Crystal & Space group & System & Method & Remark & Result & experimental value \\
\hline
Sr$_2$VTaO$_6$ & P4/mmm, #123 & - & r²SCAN & - & magnetization M 0.20 μB per atom & - \\
ordered Zn$_{0.5}$Cd$_{0.5}$In$_2$O$_4$ & F-43m, #216 & - & PBE+D3(BJ) & - & volume per atom 13.8 Å³ per atom & - \\
1T-SnSe2 & P-3m1 & - & SevenNet-0+D3(BJ) (machine-learned potential) & - & volume per atom 24.9 Å³ per atom & volume = 25.74 Å³/atom (diffraction) \\
(11-20)-oriented Cd$_2$PI surface & R3m, #160 & 6.5 Å film & LDA & doubtful: it includes the strain energy of another functional's geometry & surface energy σ 0.43 J m⁻² & - \\
elpasolite CABB & - & Na dopant on an Ag site, 1 in 4 & GGA-PBEsol & doubtful & theoretical max. energy gap near E$_F$ 1.104 eV & undoped Cs2AgBiBr6 (cubic double perovskite, Fm-3m): band gap = 2.22 eV (powder, UV-Vis absorption) \\
ordered TaAs$_{0.5}$P$_{0.5}$ & Amm2, #38 & - & GGA-PBE & doubtful: it includes the strain energy of another functional's geometry & ΔH$_f$ -0.65 eV per atom & - \\
ordered Al$_{0.5}$In$_{0.5}$GaO$_3$ & R3, #146 & - & HSE & - & theoretical max. energy gap near E$_F$ 4.464 eV; theoretical HOMO-LUMO gap 4.464 eV & - \\
ScGe$_2$SbSe$_5$ & P3m1, #156 & - & LDA & doubtful: it includes the strain energy of another functional's geometry & ΔH$_f$ -0.63 eV per atom & - \\
LaHg & P4/mmm, #123 & under +3% of biaxial strain in the (001) plane & AM05 & - & D(E) averaged from about 0.4 eV below to about 0.4 eV above E$_F$ 1.107 states/eV per atom & - \\
(11-20)-oriented ordered Ge$_{0.5}$Sn$_{0.5}$S$_{0.5}$Te$_{0.5}$ surface & R3m, #160 & 8.3 Å film & GGA-PBE & - & ionization potential (IP) 4.79 eV & - \\
(010)-oriented NiCu$_5$ surface & C2/m, #12 & 5.4 Å film & GGA-PBEsol & doubtful: it includes the strain energy of another functional's geometry & surface energy σ 1.95 J m⁻² & - \\
Ge$_2$SiC & P3m1, #156 & neutral C vacancy, 36-atom cell & r²SCAN & - & mean radial displacement of the defect's first coordination shell (positive outward) -0.251 Å; maximum host-atom displacement Δr$_{max}$ 1.546 Å & - \\